mercury difluoride (Pnma) (+3% uniaxial deformation along [100]) was studied in HSE06 hybrid DFT, where its a-axis length equals 6.058 angstrom, its unit cell dimension b equals 3.722 angstrom, its crystallographic density Dx equals 9.741 g/cc, its average distance from each atom to its closest neighbor equals 2.338 angstrom, its distance from fluorine to the closest atom in its first coordination shell equals 2.334 angstrom and its longest F bond length in the first coordination shell equals 2.428 angstrom.
Cd3HgSb4As4 (R3m) (+4.5% (0001) biaxial strain) was studied in r2SCAN meta-GGA, where its a-axis length equals 8.172 angstrom, its c-axis lattice parameter equals 16.98 angstrom, its crystallographic density Dx equals 6.720 g/cc, its average distance from each atom to its closest neighbor equals 2.869 angstrom, its distance from cadmium to the closest atom in its first coordination shell equals 2.973 angstrom and its longest Cd bond length in the first coordination shell equals 3.299 angstrom.
ZnIn2 (I4/mcm) was studied in DFT (PBEsol), where its a-axis length equals 6.889 angstrom, its c-axis lattice parameter equals 5.464 angstrom, its crystallographic density Dx equals 7.558 g/cc and its average distance from each atom to its closest neighbor equals 2.869 angstrom.
Within r2SCAN meta-GGA, KRhS2 (R-3m) is found to have an a-axis length of 3.681 angstrom, a c-axis lattice parameter of 20.40 angstrom, a crystallographic density Dx of 4.289 g/cc and an average distance from each atom to its closest neighbor of 2.586 angstrom.
Within r2SCAN meta-GGA, Na2LiAg3C6 (R32) is found to have an a-axis length of 7.188 angstrom, a c-axis lattice parameter of 15.87 angstrom, a crystallographic density Dx of 3.147 g/cc, an average distance from each atom to its closest neighbor of 1.749 angstrom and an average distance from Ag to its 2 nearest neighbors of 2.034 angstrom.
CsAcSe2 (R-3m) was studied in r2SCAN meta-GGA, where its a-axis length equals 4.628 angstrom, its c-axis lattice parameter equals 25.24 angstrom, its crystallographic density Dx equals 5.509 g/cc, its average distance from each atom to its closest neighbor equals 3.282 angstrom and its average distance from Se to its 3 nearest neighbors equals 3.144 angstrom.
Within r2SCAN meta-GGA, GaAl2P3 (I-4m2) (+2.4% uniaxial deformation along [001]) is found to have an a-axis length of 3.839 angstrom, a c-axis lattice parameter of 16.77 angstrom, a crystallographic density Dx of 2.911 g/cc, an average distance from each atom to its closest neighbor of 2.373 angstrom, a distance from aluminum to the closest atom in its first coordination shell of 2.373 angstrom and a longest Al bond length in the first coordination shell of 2.376 angstrom.
Experiment gives ErMn2Si2 (I4/mmm) a = 3.905, c = 10.42 Å (293 K, powder diffraction). ErMn2Si2 (I4/mmm) was studied in DFT (PBEsol), where its a-axis length equals 3.833 angstrom, its c-axis lattice parameter equals 10.20 angstrom, its crystallographic density Dx equals 7.387 g/cc and its average distance from each atom to its closest neighbor equals 2.462 angstrom.
Experimentally, unstrained Si (diamond type, Fd-3m) has a density of 2.33 g/cm³. Experimentally, unstrained Si (δ, hP4, P63/mmc) has a = 3.8, c = 6.28 Å (metastable, decompressed from β-Si). Within HSE06 hybrid DFT, hexagonal diamond elemental silicon (P6_3/mmc) (-2% (11-20) biaxial strain) is found to have an a-axis length of 3.784 angstrom, a c-axis lattice parameter of 6.203 angstrom, a crystallographic density Dx of 2.390 g/cc, an average distance from each atom to its closest neighbor of 2.319 angstrom, a distance from silicon to the closest atom in its first coordination shell of 2.319 angstrom and a longest Si bond length in the first coordination shell of 2.338 angstrom.
Within r2SCAN meta-GGA, Ba2SrO3 (Immm) is found to have an a-axis length of 3.813 angstrom, a unit cell dimension b of 5.418 angstrom, a c-axis lattice parameter of 11.56 angstrom, a crystallographic density Dx of 5.708 g/cc, an average distance from each atom to its closest neighbor of 2.654 angstrom and a distance from barium to the closest atom in its first coordination shell of 2.700 angstrom.
Within r2SCAN meta-GGA, Li2RhO2F (P-3m1) is found to have an a-axis length of 3.000 angstrom, a c-axis lattice parameter of 6.969 angstrom, a crystallographic density Dx of 5.130 g/cc and an average distance from each atom to its closest neighbor of 2.056 angstrom.
Within r2SCAN meta-GGA, InGaAl2P4 (Amm2) is found to have an a-axis length of 3.940 angstrom, a unit cell dimension b of 7.896 angstrom, a c-axis lattice parameter of 11.13 angstrom, a crystallographic density Dx of 3.475 g/cc, an average distance from each atom to its closest neighbor of 2.384 angstrom and a distance from aluminum to the closest atom in its first coordination shell of 2.343 angstrom.
HfZrPd2Cu2Al2 (P-4m2) was studied in r2SCAN meta-GGA, where its a-axis length equals 4.448 angstrom, its c-axis lattice parameter equals 6.335 angstrom, its crystallographic density Dx equals 8.792 g/cc and its average distance from each atom to its closest neighbor equals 2.722 angstrom.
Within r2SCAN meta-GGA, Cd5SSe4 (I-4) is found to have an a-axis length of 9.615 angstrom, a c-axis lattice parameter of 6.082 angstrom, a crystallographic density Dx of 5.376 g/cc and an average distance from each atom to its closest neighbor of 2.602 angstrom.
Within r2SCAN meta-GGA, In7As2Sb5 (R3m) is found to have an a-axis length of 4.550 angstrom, a c-axis lattice parameter of 77.96 angstrom, a crystallographic density Dx of 5.568 g/cc and an average distance from each atom to its closest neighbor of 2.753 angstrom.
Within HSE06 hybrid DFT, Cd4HgSSe4 (R3m) (+0.8% (0001) biaxial strain) is found to have an a-axis length of 4.347 angstrom, a c-axis lattice parameter of 52.47 angstrom, a crystallographic density Dx of 5.790 g/cc, an average distance from each atom to its closest neighbor of 2.636 angstrom, a distance from cadmium to the closest atom in its first coordination shell of 2.556 angstrom and a longest Cd bond length in the first coordination shell of 2.666 angstrom.
SrCuBiS3 (Cmcm) was studied in HSE06 hybrid DFT, where its a-axis length equals 3.998 angstrom, its unit cell dimension b equals 13.04 angstrom, its c-axis lattice parameter equals 10.46 angstrom, its crystallographic density Dx equals 5.558 g/cc and its average distance from each atom to its closest neighbor equals 2.560 angstrom.
ScGaAl2N4 (Cmmm) (-1.2% uniaxial deformation along [100]) was studied in r2SCAN meta-GGA, where its a-axis length equals 5.886 angstrom, its unit cell dimension b equals 8.480 angstrom, its c-axis lattice parameter equals 2.998 angstrom, its crystallographic density Dx equals 4.986 g/cc, its average distance from each atom to its closest neighbor equals 2.086 angstrom and its distance from gallium to the closest atom in its first coordination shell equals 2.064 angstrom.
In the lab, TaNO (baddeleyite (monoclinic), P21/c) shows a = 4.967, b = 5.035, c = 5.183 Å (300 K, powder XRD, on the paper's own axes). Within r2SCAN meta-GGA, beta-TaNO (-1% (001) biaxial strain) is found to have an a-axis length of 4.921 angstrom, a unit cell dimension b of 4.985 angstrom, a c-axis lattice parameter of 5.218 angstrom, a crystallographic density Dx of 11.09 g/cc, an average distance from each atom to its closest neighbor of 2.007 angstrom and a distance from tantalum to the closest atom in its first coordination shell of 1.990 angstrom.
Within r2SCAN meta-GGA, Sn4SSeTe2 (R3m) is found to have an a-axis length of 4.334 angstrom, a c-axis lattice parameter of 43.51 angstrom, a crystallographic density Dx of 5.920 g/cc, an average distance from each atom to its closest neighbor of 2.948 angstrom, a distance from selenium to the closest atom in its first coordination shell of 2.894 angstrom and a longest Se bond length in the first coordination shell of 3.214 angstrom.
In the lab, unstrained SrNiF6 (R-3m) shows a = 7.074, c = 6.656 Å (diffraction). SrNiF6 (R-3m) (-4.5% (11-20) biaxial strain) was studied in r2SCAN meta-GGA, where its a-axis length equals 6.949 angstrom, its c-axis lattice parameter equals 6.327 angstrom, its crystallographic density Dx equals 4.701 g/cc, its average distance from each atom to its closest neighbor equals 1.852 angstrom, its distance from nickel to the closest atom in its first coordination shell equals 1.756 angstrom and its longest Ni bond length in the first coordination shell equals 1.766 angstrom.
Within r2SCAN meta-GGA, RuRhPt4Al6 (I4/mmm) is found to have an a-axis length of 4.180 angstrom, a c-axis lattice parameter of 19.30 angstrom, a crystallographic density Dx of 11.29 g/cc and an average distance from each atom to its closest neighbor of 2.574 angstrom.
Within r2SCAN meta-GGA, Cu2ZnI4 (I-42m) is found to have an a-axis length of 6.072 angstrom, a c-axis lattice parameter of 11.91 angstrom, a crystallographic density Dx of 5.294 g/cc, an average distance from each atom to its closest neighbor of 2.616 angstrom, a distance from iodine to the closest atom in its first coordination shell of 2.613 angstrom and a longest I bond length in the first coordination shell of 2.632 angstrom.
Pb2AlNbO6 (P4/mmm) was studied in r2SCAN meta-GGA, where its a-axis length equals 3.954 angstrom, its c-axis lattice parameter equals 7.824 angstrom, its crystallographic density Dx equals 8.559 g/cc and its average distance from each atom to its closest neighbor equals 2.087 angstrom.